| crystal | space group | method | V/N [A^3/atom] | expt. |
|---|---|---|---|---|
| BiSbO4 | I41/a | PET-OMAD-S (machine-learned potential) | 14 | BiSbO4 (C2/c): volume = 12.86 Å³/atom (293 K, diffraction) |